Compound; Space group; observed; Theory; Volume [Å³ per atom]
Na; P63/mmc; volume 37.81 Å³/atom (5 K, diffraction); DFT (LDA); 33.4